[r2SCAN] HfTa2B2 (P4/mbm): bulk modulus = 229 GPa
[r2SCAN] L12 TiCo3 (Pm-3m, cubic): bulk modulus = 201 GPa
[r2SCAN] rock-salt ScSe (Fm-3m): bulk modulus = 89 GPa
[r2SCAN] Ba8Mn8O21 (barium manganese oxide) (Pm, monoclinic): bulk modulus = 107 GPa
[r2SCAN] Fe-Co compound FeCo7 (Fm-3m, cubic): bulk modulus = 206 GPa
[r2SCAN] ordered Sr0.5Ca0.5O2 (C2/m, monoclinic): bulk modulus = 92 GPa
[r2SCAN] rosiaite (PbSb2O6): bulk modulus = 106 GPa
[r2SCAN] Fe-Ga-Al compound Fe6GaAl5 (Cmmm, orthorhombic): bulk modulus = 140 GPa
[r2SCAN] Li2RuO3 (C2/m): bulk modulus = 130 GPa
[r2SCAN] Nb4Fe4Si7 (niobium iron silicide) (I4/mmm, tetragonal): bulk modulus = 192 GPa
[r2SCAN] Ba3(BO3)P (P63/mmc, hexagonal): bulk modulus = 49 GPa
[r2SCAN] Fe2Si (P-3m1): bulk modulus = 242 GPa
[r2SCAN] gamma-Co2Zn11: bulk modulus = 115 GPa
[r2SCAN] YMn2B6 (Immm): bulk modulus = 207 GPa
[r2SCAN] Zr-Fe-Al compound ZrFe4Al8 (I4/mmm, tetragonal): bulk modulus = 128 GPa
[r2SCAN+U] Ba2CeMnO5 (barium cerium manganese oxide) (Pnma, orthorhombic): bulk modulus = 98 GPa
[r2SCAN+U+rVV10] CuMnVO4 (copper manganese vanadium oxide) (Cmcm, orthorhombic): bulk modulus = 127 GPa
[r2SCAN] Nb2Se2S (P21/m, monoclinic): bulk modulus = 67 GPa
[r2SCAN] NbMn2NiP2 (niobium manganese nickel phosphide) (Pmc21, orthorhombic): bulk modulus = 150 GPa
[r2SCAN+rVV10] MgS (F-43m): bulk modulus = 61 GPa [measured: MgS (Fm-3m): bulk modulus = 78.9 GPa (powder, high-pressure equation of state)]
[r2SCAN+rVV10] ordered ZnTe0.2Se0.8 (I-4, tetragonal): bulk modulus = 64 GPa
[r2SCAN] lithium niobate-type MgTiO3: bulk modulus = 176 GPa [measured: MgTiO3 (R-3): bulk modulus = 161 GPa (single crystal, high-pressure single-crystal X-ray diffraction)]
[r2SCAN] spinel MgMn2O4 (I41/amd, tetragonal): bulk modulus = 144 GPa [measured: MgMn2O4 (tetragonal spinel, I41/amd): bulk modulus = 156 GPa (high-pressure synchrotron powder XRD)]
[r2SCAN] Hf2InB (hafnium indium boride) (P63/mmc, hexagonal): bulk modulus = 109 GPa
[PBEsol] Nb4AlC2 (niobium aluminum carbide) (P63/mmc, hexagonal): bulk modulus = 207 GPa
[r2SCAN] Sc4Pt7Ga6 (Im-3m): bulk modulus = 160 GPa
[r2SCAN] Li2ZnSnS4 (Pc): bulk modulus = 42 GPa
[r2SCAN] BaSiN2 (Cmce): bulk modulus = 103 GPa
[r2SCAN] β-Ti3Au (Pm-3n), no spin: bulk modulus = 149 GPa
[r2SCAN+rVV10] Ho2GeCl2 (P-3m1, trigonal): bulk modulus = 33 GPa
[r2SCAN+rVV10] SiAs4Se8 (F-43m): bulk modulus = 41 GPa
[r2SCAN] wollastonite-2M (CaSiO3): bulk modulus = 103 GPa [measured: CaSiO3 (cubic perovskite, Pm-3m): bulk modulus = 232 GPa (extrapolated to zero pressure, with K' = 4.8, multiple-anvil P-V-T)]